Pb2SeTe [I41/amd] was studied in HISS+SOC, where its calculated band-gap energy equals 0.17 eV. In the lab, PbSe0.5Te0.5 (alloy, Fm-3m) shows a band gap of 0.3 eV (300 K, optical gap). Within r2SCAN, the (10-10) surface of Ru2Ir2CuAl3 [R-3m] (4.9 Å film) is found to have a vacuum work function of 4.78 eV.